Calculated properties

HgIn₄Sb₄Te (Cm)
functional: r²SCAN
c lattice constant: 19.15 Å
crystallographic density D_x: 5.972 g/cm3
average nearest-neighbour interatomic distance: 2.819 Å
mean separation ⟨d⟩ between indium and its 4 closest neighbors: 2.840 Å

Zr₂FePt₉ (P4/mmm), W dopant on a Zr site, 1 in 4
functional: GGA-PBEsol
remark: not the ground state
unit-cell parameter a: 3.949 Å
c lattice constant: 11.78 Å
avg. dopant–NN distance (12 neighbors): 2.770 Å
change in cell volume per atom: -0.902 %

Y₂Au₃Al₄Sn (C222), Zn dopant on an Al site (site 1 of 3), 1 in 12
functional: HSE
remark: doubtful: it includes the strain energy of another functional's geometry
energy of substitution: 0.69 eV

beta-NaFeO2-type lithium indium sulfide (100), 13.8 Å film
functional: MVS
IP: 6.33 eV

La₂CoZnBi (P4/mmm), neutral interstitial H atom, 30-atom cell
functional: optPBE-vdW
density of states N(E) averaged over approximately E_F ± 0.4 eV: 0.385 states/eV per atom

iron disilicide (101) (P4/mmm), 7.1 Å film
functional: r²SCAN
work function Φ: 4.61 eV
expt.: FeSi2 (Cmce): work function 4.7 eV (film, ultraviolet photoelectron spectroscopy)

La₆Ag₆BiSb₅ (Cmc2₁), far pair
functional: SG4
remark: doubtful: it includes the strain energy of another functional's geometry
binding energy E_b of the defect pair (negative for attraction): -0.014 eV

rock-salt hafnium mononitride (Fm3̄m), Zn dopant on a Hf site, 1 in 16
functional: GGA-PBEsol
unit-cell parameter a: 4.483 Å
avg. dopant–NN distance (6 neighbors): 2.231 Å
change in cell volume per atom: -0.470 %